Calculated properties

Formula & Symmetry & Theory & Volume [Å³/atom] & measured \\
\hline
Co1 Ho1 Sn1 & Pnma & DFT (r2SCAN) & 21 & - \\
α-YSF & P4/nmm & DFT (r2SCAN) & 16 & YSF (P63/mmc): volume = 19.75 Å³/atom (diffraction) \\
Ag1 S2 Y1 & I41md & r2SCAN+rVV10 & 22 & - \\
Ge1 Ir1 La1 & I41md & r2SCAN+rVV10 & 22 & - \\
Al1 Lu2 Ru2 & Immm & DFT (r2SCAN) & 19 & - \\
Ca2 Cu2 Na1 Si2 & Immm & DFT (r2SCAN) & 23 & - \\
Ca1 Cs1 O4 P1 & R3 & r2SCAN+rVV10 & 21 & - \\
Cu1 Ge2 Nd1 Rh1 & Cmme & DFT (r2SCAN) & 18 & - \\
ordered Rb0.5Li0.5ScO2 & R-3m & DFT (r2SCAN) & 12 & - \\
B1 Hf1 Hg1 & P-3m1 & DFT (r2SCAN) & 16 & - \\
ordered W0.5Mo0.5O3 & Pmn21 & DFT (r2SCAN) & 13 & - \\
Ge1 Ni1 Si1 Y1 & Cmcm & DFT (r2SCAN) & 17 & - \\